Simulation summary

At the HISS+SOC level, Ir4AgCu (Amm2, #38) (uniaxially strained by +2.4% along [010], zero transverse strain) shows a density of electronic states g(E) within roughly 0.2 eV on either side of the Fermi level of 0.593 states/eV per atom.

According to PBEsol, Sc4Fe2O (I4/mmm, #139) (keeping the Sc4Ga2O lattice) has a density of electronic states g(E) within roughly 0.2 eV on either side of the Fermi level of 1.208 states/eV per atom, a spin polarization near the Fermi level of -50.35 % and a maximum local spin moment of 1.944 μ_B.

According to LDA, Bi3S4 (R-3m, #166) ((0001) plane strained biaxially by +0.8%) has a density of electronic states g(E) within roughly 0.2 eV on either side of the Fermi level of 0.364 states/eV per atom, an E_strain of 0.653 meV atom⁻¹ and a ⟨σ∥⟩ (tension positive) of 0.729 GPa.

According to r2SCAN+rVV10, Ti4InC2O (P-6m2, #187) has a density of electronic states g(E) within roughly 0.2 eV on either side of the Fermi level of 0.359 states/eV per atom.

At the r2SCAN+rVV10 level, WNi4Al3 (I4/mmm, #139) (uniaxial strain ∥ [001]: -2%) shows a density of electronic states g(E) within roughly 0.2 eV on either side of the Fermi level of 0.460 states/eV per atom, an E_strain of 2.300 meV atom⁻¹ and an applied uniaxial stress (σ > 0 for tension) of -3.401 GPa.

At the HISS+SOC level, Y2OsPt3Si4 (P-4m2, #115) shows a density of electronic states g(E) within roughly 0.2 eV on either side of the Fermi level of 0.226 states/eV per atom.

At the LDA level, Fe2Ga (P-3m1) shows a density of electronic states g(E) within roughly 0.2 eV on either side of the Fermi level of 0.689 states/eV per atom, a ⟨vF⟩ of 3.948 10⁵ m/s, a spin polarization near the Fermi level of -25.11 % and a maximum local spin moment of 2.021 μ_B.

At the r2SCAN level, Cu2GeS3 (Imm2, #44) ((001) plane strained biaxially by +1.5%) shows a density of electronic states g(E) within roughly 0.2 eV on either side of the Fermi level of 0.075 states/eV per atom.

According to HSE06, CaFe2Si2 (I4/mmm, #139) (uniaxial strain ∥ [001]: -3%) has a density of electronic states g(E) within roughly 0.2 eV on either side of the Fermi level of 0.401 states/eV per atom, a spin polarization near the Fermi level of -26.96 % and a maximum local spin moment of 2.970 μ_B.

According to HSE06, Co4ZnGa3 (P4/mmm, #123) has a density of electronic states g(E) within roughly 0.2 eV on either side of the Fermi level of 0.191 states/eV per atom, an arithmetic mean of the Voigt and Reuss shear moduli of 109.3 GPa, a VRH Young's modulus of 276.1 GPa, an elastic stiffness constant C11 of 312.5 GPa, an elastic stiffness constant C12 of 137.9 GPa and an elastic stiffness constant C13 of 134.0 GPa.

At the LAK level, Sn2In2Te5 (P-3m1, #164) shows a density of electronic states g(E) within roughly 0.2 eV on either side of the Fermi level of 0.170 states/eV per atom.

At the r2SCAN level, AlNi (C2/m, #12) ((001) plane strained biaxially by -1.5%) shows a density of electronic states g(E) within roughly 0.2 eV on either side of the Fermi level of 0.359 states/eV per atom, an E_strain of 5.932 meV atom⁻¹ and a ⟨σ∥⟩ (tension positive) of -4.927 GPa.

According to r2SCAN, VN4 (P-1, #2) (remark: not the ground state) has a density of electronic states g(E) within roughly 0.2 eV on either side of the Fermi level of 0.224 states/eV per atom, a spin polarization near the Fermi level of 6.50 % and a maximum local spin moment of 1.861 μ_B.

At the LDA level, FeB (Cmcm, #63) (uniaxial strain ∥ [010]: +1%) shows a density of electronic states g(E) within roughly 0.2 eV on either side of the Fermi level of 0.850 states/eV per atom, a ⟨vF⟩ of 2.379 10⁵ m/s, a spin polarization near the Fermi level of -56.24 %, a maximum local spin moment of 1.131 μ_B, a magnetocrystalline anisotropy energy (positive for an easy axis) of 0.024 meV atom⁻¹ and a magnetocrystalline anisotropy energy per unit volume (positive values favor an easy axis) of 0.491 MJ/m³. In experiments on unstrained FeB (Pnma), the ordered moment is 1.1 μB (for Fe, 4 K, magnetisation) and the magnetic anisotropy constant is 0.4 MJ/m³ (an effective constant for the orthorhombic crystal, at room temperature).

According to rev-vdW-DF2, HfRuFeGe (F-43m, #216) has a density of electronic states g(E) within roughly 0.2 eV on either side of the Fermi level of 0.140 states/eV per atom.

At the WC level, Lu2WMo (P4mm, #99) shows a density of electronic states g(E) within roughly 0.2 eV on either side of the Fermi level of 0.797 states/eV per atom and a ⟨vF⟩ of 3.483 10⁵ m/s.